First-principles data

Task: estimate the DFT-PBEsol result for ordered Mg0.5Zn0.5O [R-3m, #166].
Answer: average volume per atom 9.5 Å3/atom

Task: estimate the MS2 result for β-cristobalite SiO2 [I-42d, #122] ((001)-plane biaxial strain: +0.8%).
Answer: average volume per atom 15.5 Å3/atom
When unstrained SiO2 (P3221) is measured, the volume is 12.58 Å³/atom (298 K, diffraction).

Q: What does DFT-PBEsol give for Hf4AuC2P [P-6m2]?
A: The average volume per atom is 15.4 Å3/atom.

Task: estimate the rigid-ion Morse (force field) result for BaCa2MgSi2O8 [P-3, #147].
Answer: average volume per atom 12.7 Å3/atom
In experiments on BaCa2MgSi2O8 (P-3), the volume is 12.38 Å³/atom (diffraction).

Task: estimate the DFT-PBEsol result for the Y-Zn-Pd compound Y2ZnPd3 [R-3m, #166].
Answer: average volume per atom 18.1 Å3/atom

Task: estimate the PET-MAD-S 1.6 (machine-learned potential) result for pyrite-type TiO2.
Answer: average volume per atom 9.5 Å3/atom
In experiments on TiO2 (P42/mnm), the volume is 10.39 Å³/atom (diffraction).

Task: estimate the DFT-r2SCAN result for the V-Nb compound VNb3 [P4/mmm, #123].
Answer: average volume per atom 16.9 Å3/atom

Q: What does vdW-DF give for δ-AuSn [P63/mmc] (-1.2% biaxial strain in the (0001) plane)?
A: The average volume per atom is 25.8 Å3/atom.
When unstrained AuSn (P63/mmc) is measured, the volume is 22.35 Å³/atom (diffraction).

Task: estimate the SevenNet-0+D3(BJ) (machine-learned potential) result for Sr2ScBiO6 (strontium scandium bismuth oxide) [R-3, #148].
Answer: average volume per atom 14.1 Å3/atom

Q: What does r²SCAN+D3(BJ)-ATM give for Ba2SrSeO6 [Fm-3m, #225]?
A: The average volume per atom is 14.6 Å3/atom.

Q: What does PBE0 give for LaTlOSe2 [Aem2]?
A: The average volume per atom is 23.7 Å3/atom.

Task: estimate the mBEEF result for Ca3MgO4 (calcium magnesium oxide) [Pmmm, #47].
Answer: average volume per atom 13.1 Å3/atom

Q: What does DFT-HSE06 give for SrAg2Te2 [Fmmm]?
A: The average volume per atom is 28.0 Å3/atom.

Task: estimate the DFT-PBEsol result for Li3BN2 [P42/mnm] (at 15 GPa).
Answer: average volume per atom 7.9 Å3/atom
In the lab, Li3BN2 (P42/mnm) at ambient pressure shows a volume of 9.45 Å³/atom (diffraction).

Q: What does DFT-HSE06 give for the Ta-V compound Ta5V [P2/m, #10]?
A: The average volume per atom is 17.4 Å3/atom.

Task: estimate the AM05 result for the Co-Ga-Al compound Co3Ga2Al [P4/mmm, #123].
Answer: average volume per atom 11.3 Å3/atom

Q: What does DFT-HSE06 give for Cu2SnTe3 (copper tin telluride) [Imm2, #44]?
A: The average volume per atom is 29.0 Å3/atom.

Task: estimate the DFT-PBEsol result for Cu3SbTe2S2 [Cmm2].
Answer: average volume per atom 22.9 Å3/atom

Q: What does DFT-PBEsol give for Ba2ZnWO6 [Fm-3m]?
A: The average volume per atom is 13.2 Å3/atom.
Experiment gives it a volume of 13.37 Å³/atom (diffraction).

Q: What does r²SCAN+D3(BJ) give for BaAu2Te2 (barium gold telluride) [P-3m1, #164]?
A: The average volume per atom is 30.6 Å3/atom.

Task: estimate the PET-MAD-S 1.6 (machine-learned potential) result for BeCd2ZnSe4 (beryllium cadmium zinc selenide) [R3m, #160].
Answer: average volume per atom 24.2 Å3/atom

Task: estimate the PET-OMAD-S (machine-learned potential) result for ordered Mg0.5Cd0.5I [P63/mmc, #194].
Answer: average volume per atom 38.0 Å3/atom

Task: estimate the DFT-r2SCAN result for the Ag-Al compound AgAl5 [Pmmm, #47].
Answer: average volume per atom 16.2 Å3/atom

Task: estimate the DFT-PBEsol result for CuPt-ordered GaP0.5As0.5.
Answer: average volume per atom 21.4 Å3/atom

Q: What does DFT-PBEsol give for Ga2B3P5 [Imm2, #44]?
A: The average volume per atom is 14.5 Å3/atom.

Task: estimate the WC result for the Ti-W-Al compound Ti2WAl [P4/mmm, #123].
Answer: average volume per atom 15.8 Å3/atom

Task: estimate the DFT-r2SCAN result for the Y-Zr-Ag compound YZrAg2 [Amm2, #38].
Answer: average volume per atom 22.2 Å3/atom

Task: estimate the DFT-HSE06 result for YAuOS [R-3m, #166].
Answer: average volume per atom 17.3 Å3/atom

Q: What does SevenNet-l3i5+D3(BJ) (machine-learned potential) give for ordered BiSeBr0.5Cl0.5 [Pm, #6]?
A: The average volume per atom is 29.9 Å3/atom.

Task: estimate the DFT-r2SCAN result for LaAg5F8 (lanthanum silver fluoride) [I-4m2, #119].
Answer: average volume per atom 15.3 Å3/atom

Q: What does PBEsol+D3(BJ) give for ordered Rb0.5K0.5BrF [Cmcm, #63] ((100)-plane biaxial strain: +1.5%)?
A: The average volume per atom is 24.1 Å3/atom.

Task: estimate the vdW-DF2 result for RbLiSO4 [F-43m].
Answer: average volume per atom 16.9 Å3/atom
Measurements on RbLiSO4 (P21/c) find a volume of 15.01 Å³/atom (diffraction).